First-principles data

- Rh7Au2 (P-31m): LDA density of states within about 0.2 eV of the Fermi level 1.635 states/eV per atom
- Pt₂AgNiSi₄ (Pm): r2SCAN lattice constant a 5.511 Å, lattice constant b 3.552 Å, lattice constant c 6.030 Å, density 9.415 g/cm³, mean distance to the nearest neighbour 2.387 Å, β of the conventional cell 90.44 °
- ZrSi₆C₃Ge₄ (Imm2): r2SCAN density of states within about 0.4 eV of the Fermi level 0.245 states/eV per atom
- AuSnSb (F-43m): optB88-vdW volume 27.5 Å³/atom
- t-HfO₂: r2SCAN+rVV10 (remark: doubtful) hole mass (harmonic mean over directions) 1.217 m_e
- MnCoZn₂ (I4/mmm), at 3 GPa: PBEsol+DMFT computed band gap 0.00 eV
- Ta₄Au (Fmmm), +1.6% biaxial strain in the (001) plane: optB88-vdW density of states within about 0.2 eV of the Fermi level 0.934 states/eV per atom
- chalcopyrite CuAlSe₂: PBEsol volume 21.4 Å³/atom; vs expt.: volume 21.54 Å³/atom (diffraction)
- Ta₈Ru₃Zn (P4/mmm), at 8 GPa: HSE06 density of states within about 0.4 eV of the Fermi level 0.541 states/eV per atom
- C6H3Cl3 (C2/c), at 2 GPa: HSEsol mean electron effective mass 2.71 m_e
- NaLiVF₆ (P312): vdW-DF-cx density of states within about 0.2 eV of the Fermi level 0.839 states/eV per atom, spin polarisation near the Fermi level 100 %, largest spin moment on one atom 0.944 μB
- CaAu₄As₂ (R3̄m): SOGGA volume 18.9 Å³/atom
- Ga₄As₃F₃ (Cm): HSE06@PBE computed smallest direct gap 1.640 eV
- AgH₂OCl (Pmma): DD-r2SCANH onset of strong absorption (10 per μm) 6.432 eV, reflectance at 589 nm 6.723 %, refractive index at 589 nm 1.700, extinction coefficient at 589 nm 0.000, refractive index at 193 nm 2.103, extinction coefficient at 193 nm 0.149
- Mn₂AlInN (P4/mmm): PBEsol volume 12.7 Å³/atom
- LiRuO₃ (R3c): MACE-MPA-0 (machine-learned potential) bulk modulus 144 GPa
- ScTiPd (P-62m): r2SCAN density of states within about 0.2 eV of the Fermi level 0.793 states/eV per atom
- K4CdCl6 (R-3c), +1.5% biaxial strain in the (0001) plane: r2SCAN volume 29.3 Å³/atom; vs expt.: unstrained K4CdCl6 (R-3c): volume 27.64 Å³/atom (diffraction)
- Ir₃Ni₂Cu (P3m1): PET-OMat-S (machine-learned potential) formation energy 0.08 eV/atom
- In₄Sn₃ (R3̄m): PET-OMat-S (machine-learned potential) (remark: doubtful: it relaxed to a cell whose proportions differ from the given one's by over 8%) elastic constant C11 51.17 GPa, elastic constant C12 30.97 GPa, elastic constant C13 24.17 GPa, elastic constant C33 34.79 GPa, elastic constant C44 21.42 GPa
- Li3MgRe2Pd18 (I4mm): r2SCAN volume 14.6 Å³/atom
- C₂₆H₁₇F₂NO₄ (P1̄), at 4 GPa: rVV10 volume 8.2 Å³/atom; vs expt.: C26H17F2NO4 (P-1) at ambient pressure: volume 10.11 Å³/atom (173 K, diffraction)
- Ta7Pd6 (R-3m), on the lattice of Ta7Ni6: MACE-MPA-0 (machine-learned potential) elastic constant C44 65.99 GPa, Poisson's ratio (Hill average) 0.365, longitudinal speed of sound in a polycrystal 5.452 km/s, transverse speed of sound in a polycrystal 2.510 km/s, elastic Debye temperature 344.2 K
- GeSi5 (C222): SG4 volume 20.2 Å³/atom
- MgCl2, sheet: HSE12s electron affinity 1.73 eV
- Sn₄PbCdSe₆ (C2/m): r2SCAN mean distance from the Cd site to its 6 nearest neighbours 2.892 Å
- MgCaSTe (Amm2): HSE06 computed band gap 2.03 eV
- V₁₀NbW (C2/m), Immm order: PET-MAD-S 1.6 (machine-learned potential) energy relative to the C2/m order -1.313 meV/atom
- LaGa₂ (P6/mmm), -1% uniaxial strain along [1-100]: PBEsol (remark: without LO-TO splitting) highest zone-center phonon frequency 252 cm-1
- MgZrPd₂ (Cmmm): r2SCAN volume 17.3 Å³/atom
- BaYRe₄P₄ (P4/mmm), at 3 GPa: HSE06 volume 17.9 Å³/atom
- ordered ScSe₀.₂S₀.₈ (R3̄m): LDA volume 17.0 Å³/atom